Calculations on Ag16Zn8TiSi7Se32 in I-4 with HSE06 yield an average volume per atom of 24.6 Å³ per atom.
Calculations on Al1 Bi8 In7 in No. 216 with r2SCAN+rVV10 yield an average volume per atom of 37.0 Å³ per atom.
With r2SCAN, we obtain for cubic antiperovskite InMn$_3$N an average volume per atom of 13.8 Å³ per atom.
With r2SCAN, we obtain for Ni$_4$SiSn$_3$ in P2$_1$/m, No. 11 an average volume per atom of 15.5 Å³ per atom.
With LDA, we obtain for CrSi$_{15}$Zr$_{48}$ in P1, No. 1 an average volume per atom of 19.5 Å³ per atom.
Calculations on CuO$_8$TmW$_2$ in P2/c, No. 13 with r2SCAN yield an average volume per atom of 11.9 Å³ per atom. As measured, CuO8TmW2 (P2/c) has a volume of 12.11 Å³/atom (diffraction).
With r2SCAN+rVV10, we obtain for I$_6$Li$_3$Sc in C2, No. 5 an average volume per atom of 31.4 Å³ per atom.
With r2SCANh, we obtain for HgTe$_2$Tl$_2$ in Pbam, No. 55 an average volume per atom of 37.2 Å³ per atom.
Calculations on magnesite (MgCO3) in R-3c with r2SCAN yield an average volume per atom of 9.2 Å³ per atom. Experimentally, MgCO3 (R-3c) has a volume of 9.32 Å³/atom (diffraction).
Calculations on As$_2$Ge$_3$P in C2/m, No. 12 with r2SCAN yield an average volume per atom of 24.1 Å³ per atom.
Calculations on maricite CoNaO$_4$P with r2SCAN+rVV10 yield an average volume per atom of 10.6 Å³ per atom. Experimentally, CoNaO4P (P21/c) has a volume of 13.75 Å³/atom (150 K, diffraction).
With r2SCAN+rVV10, we obtain for PbS$_3$Sn in Pnma, No. 62 an average volume per atom of 23.5 Å³ per atom.
Calculations on Ca$_4$S$_3$ in R-3m, No. 166 with optB86b-vdW yield an average volume per atom of 25.4 Å³ per atom.
With PBE0, we obtain for NaAg7Au8F32 in I422 an average volume per atom of 15.6 Å³ per atom.
With r2SCAN, we obtain for PrAgGa in Imm2 an average volume per atom of 22.9 Å³ per atom.
Calculations on Al$_{16}$NbO$_{40}$Ti$_7$ in Fmm2, No. 42 with r2SCANh yield an average volume per atom of 10.1 Å³ per atom.
With r2SCAN+rVV10, we obtain for orthorhombic Cl$_3$KMg an average volume per atom of 23.4 Å³ per atom.
Calculations on LaSe2S in Cmcm with r2SCAN+D4 yield an average volume per atom of 24.3 Å³ per atom.
With HSE06, we obtain for Ga$_2$GeSe in I-42d, No. 122 an average volume per atom of 24.0 Å³ per atom.
With HSE06+D3, we obtain for Bi$_2$OTe$_2$ in P4/nmm, No. 129 an average volume per atom of 26.6 Å³ per atom.
With r2SCAN+U, we obtain for CaCl$_{32}$Li$_{24}$Mn$_3$ in I4/mmm, No. 139 an average volume per atom of 18.4 Å³ per atom.
Calculations on ThOS in P4/nmm with r2SCAN yield an average volume per atom of 17.9 Å³ per atom. Experiment gives it a volume of 17.66 Å³/atom (diffraction).
With r2SCAN, we obtain for BaSn$_3$ in P6$_3$/mmc, No. 194 an average volume per atom of 32.3 Å³ per atom. Measurements on it find a volume of 30.93 Å³/atom (120 K, diffraction).
Calculations on GeMoZr in Pnma, No. 62 with r2SCAN yield an average volume per atom of 17.5 Å³ per atom.